DFT results

[r²SCAN+rVV10] RbFe2S3 (Cmcm): volume = 23.1 Å³/atom [measured: volume 23.52 Å³/atom (diffraction)]
[r²SCAN] La3LuO6 (R3): formation energy = -3.67 eV/atom
[LDA+U, by the generalised Bloch theorem] ferric titanate (C2/m): period of the spin spiral, by the generalised Bloch theorem = 8 Å
[r²SCAN+rVV10] BiScIrO6 (P21212): volume = 12.7 Å³/atom
[r²SCAN+rVV10] Y2Rh3AuHg2 (P-4m2), (112) surface: surface energy = 1.39 J/m2
[r²SCAN+rVV10] TiGeNbTe4 (P-1): largest atomic moment = 0.37 μB, magnetisation = 0.00 T, size of the spin polarisation at Fermi level = 0.00 %, lead of parallel spins over the best other order = -6 meV per magnetic atom
[r²SCAN+rVV10] PdCu2Bi (C2/m): formation energy = -0.11 eV/atom
[r²SCAN+U] Fe3BO6 (Pnma): largest atomic moment = 3.89 μB, magnetisation = 0.00 T, lead of parallel spins over the best other order = -199 meV per magnetic atom
[r²SCAN] tetragonal dimanganese boride (312) surface (I4/mcm): surface energy = 2.61 J/m2
[harmonic phonons (r²SCAN+U+rVV10, with PBEsol+U's Born charges)] Fe3Si4O12 (P-1): lowest optical phonon at Γ (negative if imaginary) by r2SCAN+U = 93 cm⁻¹, highest phonon at Γ without the LO shift by r2SCAN+U = 1127 cm⁻¹, lowest phonon among the waves that double the cell (negative if imaginary) by r2SCAN+U = 15 cm⁻¹, most imaginary phonon (negative, or 0 if there is none) by r2SCAN+U = 0 cm⁻¹, top of the phonon spectrum by r2SCAN+U = 1185 cm⁻¹, mean phonon frequency by r2SCAN+U = 488 cm⁻¹
[r²SCAN+rVV10] Mn3As2 (Ibam): volume = 20.4 Å³/atom
[r²SCAN] eta-manganese(II) nitride (I4/mmm): bulk modulus = 138 GPa
[r²SCAN+rVV10] CuAl2SbO6 (P3): formation energy = -2.29 eV/atom
[HSE] Sc3AlC2OF2 (P63mc): calculated least direct gap = 1.22 eV
[r²SCAN] Zn3MoO5 (Cmc21): formation energy = -1.65 eV/atom
[r²SCAN+rVV10] Li3CuTe2 (P-4m2): density = 4.46 g/cm³, energy above competing phases = 58 meV/atom, cohesive energy = 3.18 eV/atom
[r²SCAN+rVV10] PoTeSe (11-1) surface (P21/m) (remark: perhaps lowered by a distortion): surface energy = 0.33 J/m2
[r²SCAN+rVV10] HfSnMoTe6 (P1): density = 7.09 g/cm³, energy above competing phases = 30 meV/atom, cohesive energy = 3.93 eV/atom, states at Fermi level = 0.12 per eV per atom
[r²SCAN] YInN2 (Fd-3m): magnetic moment = 0.00 μB/atom
[r²SCAN+rVV10] SnRu2Se4 (P63/mmc): density = 7.34 g/cm³, energy above competing phases = 328 meV/atom, cohesive energy = 4.13 eV/atom, states at Fermi level = 0.44 per eV per atom
[r²SCAN] Cr6Ga2GeCN2 (Cmcm): largest atomic moment = 2.37 μB, magnetisation = 0.00 T, size of the spin polarisation at Fermi level = 0.00 %, lead of parallel spins over the best other order = -136 meV per magnetic atom
[PBEsol+DMFT at 300 K with a fixed double counting] La8Fe4Ti4GeAsP2N12 (Pmm2), double counting: fixed, bands: pbesol, kelvin: 300: magnetic ions' share of the states at the poorer edge of the gap by DMFT, taken as 0 if there is no gap or a wide band sets it = 0.00 %
[r²SCAN+rVV10] AuSbS3 (Pbcm): magnetic moment = 0.00 μB/atom
[r²SCAN] Sr7LaTi2V6O24 (Amm2): formation energy = -3.18 eV/atom